Simulation summary

When a lead-on-aluminum substitution (site 4 of 5) in In2Al5AsSb6 (space group P1) (site fraction 1/10) is calculated with GGA-PBE (remark: doubtful: it includes the strain energy of another functional's geometry), the substitution energy E_sub is 1.03 eV.
We ran PBE+U on PtCoO2 delafossite (11-20) (7.0 Å thick) and found that its work function is 4.41 eV.
We ran r²SCAN on K2PtC2 (11-20) (space group P-3m1) (10.2 Å thick) and found that its computed E_g is 0.74 eV.
When a neutral vacancy on the arsenic sublattice (site 4 of 5) in In4AlAs5 (space group Cm) (30-atom simulation cell, with respect to the elemental phases) is calculated with PBE+D3 (remark: doubtful: it includes the strain energy of another functional's geometry), the formation energy E_f is 3.49 eV.
When the (110) surface of GaAlAs2 (space group Pmn21) (10.8 Å film) is calculated with LDA (remark: doubtful: it includes the strain energy of another functional's geometry), the surface energy σ is 1.18 J m⁻².
When Ba substituting for La in La2O3 (space group C2/m) (under -4.5% of biaxial strain in the (11-20) plane, 25% Ba) is calculated with PBEsol+D3(BJ), the M_tot per cell is 1 μB and the highest spin moment of any atom is 0.227 μB.
When a 2D form of 3R-tungsten disulfide (space group R3m) (3 monolayers) is calculated with r²SCAN+D3(BJ) (remark: doubtful), the E_vac − E_VBM is 5.39 eV. Experiment gives WS2 (R3m) an ionisation energy of 5.74 eV (film, 1 layer).
When TaMoS3Se (space group P3m1) is calculated with revTPSS (remark: doubtful), the mean density of states in a window of roughly ±0.4 eV centred on E_F is 0.341 states/eV per atom.
We ran SevenNet-l3i5 (machine-learned potential) on NaBiSe2 (space group I41/amd) and found that its volume is 27.2 Å³ per atom.
We ran GGA-PBE on a (100) slab of tricopper antimonide (Cu3Sb) (about 9 Å thick, with silver in place of the outermost copper) and found that its ⟨d_NN⟩ is 2.693 angstrom, its thickness between the outermost atoms is 7.332 angstrom and its shortest interatomic distance between a substituted site and the remainder of the film is 2.754 angstrom.
We ran PBE+D3(BJ) on a neutral selenium-on-tungsten antisite defect in NbWSe4 (space group P-6m2) (-2.4% biaxial strain in the (0001) plane, 24-atom supercell) and found that its mean density of states in a window of roughly ±0.4 eV centred on E_F is 0.580 states/eV per atom.
When titanium dioxide-B (100) (5.8 Å thick) is calculated with Buckingham (force field) (remark: doubtful), the surface energy σ is 1.13 J m⁻². In experiments on TiO2 (rutile, P42/mnm), the mean surface energy is 2.2 J/m² (surface enthalpy).
When BaPbMoWO8 (space group I-4) is calculated with SCAN, the hole conductivity effective mass (directional harmonic mean) is 2.841 m_e and the formation energy referenced to the I-4 phases of Pb2MoWO8 and Ba2MoWO8 is 8.938 meV/atom.
When a neutral gallium-on-aluminum antisite defect in GaAlAsSb (space group Pmm2) (32-atom simulation cell, with respect to the elemental phases) is calculated with PBE+D3(BJ) (remark: doubtful: it includes the strain energy of another functional's geometry), the formation energy E_f is 0.06 eV.
We ran MACE-MPA-0 (machine-learned potential) on the (100) facet of diplatinum silicide (Pt2Si) (space group I4/mmm) (3.9 Å thick) (remark: doubtful) and found that its surface energy σ is 1.34 J m⁻².
When a tin-on-antimony substitution in Na3As-type rubidium antimonide (site fraction 1/6) is calculated with HSE, the highest spin moment of any atom is 0.253 μB.